According to TPSS, Pb<sub>2</sub>ZrTiO<sub>6</sub> (PZT 50/50) in Pmm2, orthorhombic (remark: doubtful: it includes the strain energy of another functional's geometry) has a formation enthalpy of -2.45 eV/atom.

According to DFT-PBE, SiO2 in I4/mmm has a volume per atom of 17.8 Å³/atom. Measurements on SiO2 (P3221) find a volume of 13.03 Å³/atom (diffraction).

According to DFT-PBEsol, CoFe in Pm-3m, cubic has a density of states within about 0.2 eV of the Fermi energy of 0.753 states/eV per atom, a spin polarization near the Fermi level of -64.69 %, a highest spin moment of any atom of 2.682 μB and a total-energy difference E − E_I41/amd of -94.18 meV/atom. In experiments on it, the ordered moment is 2.9 μB (for Fe).

At the PET-OMat-S (machine-learned potential) level, HgCd<sub>2</sub>S<sub>2</sub>Se in P3m1, trigonal (remark: without LO-TO splitting) shows a highest optical phonon frequency at Γ of 268 1/cm.

At the PET-OMAD-S (machine-learned potential) level, SrHfO<sub>3</sub> (strontium hafnate) in Amm2, orthorhombic shows a total-energy difference E − E_P4mm of -0.19 meV/atom.

At the DFT-PBE level, CuCo<sub>2</sub>Ge<sub>2</sub> in Pmma, orthorhombic (biaxially strained by -1.6% in the (100) plane) shows a computed bandgap of 0.00 eV.

At the PET-MAD-S 1.6 (machine-learned potential) level, Sr<sub>2</sub>TiSnO<sub>6</sub> in I4/m, tetragonal (+0.75% [001] uniaxial strain) shows an energy relative to the unstrained structure of 0.530 meV/atom and a uniaxial normal stress (compression negative) of 1.812 GPa.

According to MACE-MPA-0 (machine-learned potential), InScGaAlO<sub>6</sub> in R3, rhombohedral has a K<sub>0</sub> of 183 GPa.

At the rSCAN level, In2GaAlO6 in P-6m2 (+1% biaxial strain in the (11-20) plane) (remark: doubtful) shows a harmonic mean of the directional hole effective masses of 1.955 mₑ.

According to DFT (r2SCAN), 3C-silicon carbide in F-43m, cubic (remark: doubtful: it includes the strain energy of another functional's geometry) has a total-energy difference E − E_P63mc of 0.17 meV/atom.

According to DFT-PBEsol, Au<sub>7</sub>Cu in C2/m, monoclinic (biaxially strained by +3% in the (100) plane) has a lattice parameter along the a axis of 9.640 angstrom, a b lattice parameter of 5.925 angstrom, a c lattice constant of 5.115 angstrom, a density of 17.57 g/cm3, a mean distance to the closest neighbouring atom of 2.782 angstrom and a shortest Au nearest-neighbour distance of 2.728 angstrom.

According to PW91, PdAl2 in Fm-3m has a volume per atom of 17.5 Å³/atom.

According to HSE06@PBE, In<sub>2</sub>GeSiO<sub>7</sub> in Cm, monoclinic has a computed bandgap of 4.24 eV.

At the GFN1-xTB (tight binding) level, Ga<sub>2</sub>Al<sub>3</sub>NAs<sub>4</sub> in I-4m2, tetragonal shows a minimum optical phonon frequency ω<sub>min</sub> at the Γ point (imaginary modes negative) of 43.93 1/cm.

According to GFN1-xTB (tight binding), Ga5AlP6 in P3m1 has a volume per atom of 22.3 Å³/atom.

According to rev-vdW-DF2, SnGeO4 in Cmmm (+1.6% uniaxial strain along [100]) has a computed bandgap of 0.33 eV.

According to PET-OMAD-S+D3(BJ) (machine-learned potential), ordered Hf<sub>0.5</sub>Zr<sub>0.5</sub>Cl<sub>4</sub> in P2, monoclinic has a volume per atom of 25.5 Å³/atom.

According to DFT-PBE, LaLuO<sub>3</sub> (lanthanum lutetium oxide) in P3m1, trigonal (biaxially strained by -1.2% in the (0001) plane) has an energy relative to the unstrained structure of 3.729 meV/atom and an avg. in-plane stress (+ = tension) of -3.288 GPa.

According to DFT (r2SCAN), TaVMoO8 in Cm has a shortest Mo nearest-neighbour distance of 1.714 angstrom and a longest Mo bond length in the first coordination shell of 2.230 angstrom.

At the DFT (LDA) level, fcc cobalt shows a magnetic moment per atom of 1.57 μB per atom. Measurements on Co (Fm-3m) find a net moment of 1.75 μB/atom (extrapolated to 0 K, by extrapolation from cubic alloys).

According to GW (G₀W₀@PBE), marcasite-type iron diselenide in Pnnm, orthorhombic (remark: doubtful) has a computed min. direct gap of 0.816 eV.

According to MACE-MPA-0 (machine-learned potential), α-Si3N4 in P31c (-2.4% biaxial strain in the (0001) plane, other dimensions held) has an energy relative to the unstrained structure of 20.78 meV/atom and an avg. in-plane stress (+ = tension) of -13.71 GPa.

At the DFT (LDA) level, YRh<sub>3</sub>C in Pm-3m, cubic (+1.5% [111] uniaxial strain) shows a minimum optical phonon frequency ω<sub>min</sub> at the Γ point (imaginary modes negative) of 95.11 1/cm.

According to DFT-PBEsol, In2GaAlSe6 in Cm has an effective mass of electrons of 0.14 mₑ.

According to SevenNet-0 (machine-learned potential), Ti<sub>4</sub>CrFe<sub>2</sub>Ir in R3m, rhombohedral has a minimum optical phonon frequency ω<sub>min</sub> at the Γ point (imaginary modes negative) of 77.34 1/cm.

According to DFT-PBEsol, Ba<sub>2</sub>LaNbO<sub>6</sub> in C2/m, monoclinic (biaxially strained by -1.6% in the (010) plane) has an energy relative to the unstrained structure of 6.099 meV/atom and an avg. in-plane stress (+ = tension) of -3.956 GPa.

At the MACE-MPA-0 (machine-learned potential) level, Zr<sub>3</sub>CN<sub>2</sub> in P-3m1, trigonal (+0.75% [1-100] uniaxial strain) shows an energy relative to the unstrained structure of 0.850 meV/atom and a uniaxial normal stress (compression negative) of 2.903 GPa.

According to AM05, HfSe2 in P21/c (-2% biaxial strain in the (100) plane) has a computed bandgap of 0.55 eV. In experiments on unstrained HfSe2 (P-3m1), the band gap is 1.1 eV.

According to DFT (LDA), Sb<sub>2</sub>S<sub>2</sub>Te in I4/mmm, tetragonal (at a pressure of 6 GPa) (remark: doubtful) has a density of states within about 0.2 eV of the Fermi energy of 0.122 states/eV per atom.

At the SCAN level, SrPb<sub>3</sub> in Pm-3m, cubic shows a computed bandgap of 0.00 eV. Experimentally, it has a band gap of 0 eV (a metal, no gap).

At the DFT-PBEsol level, CoAgAl<sub>2</sub> in P4/mmm, tetragonal shows a volume per atom of 13.6 Å³/atom.

According to AM05, GeSi3O8 in P3 (+1.2% biaxial strain in the (0001) plane) has a volume per atom of 16.1 Å³/atom.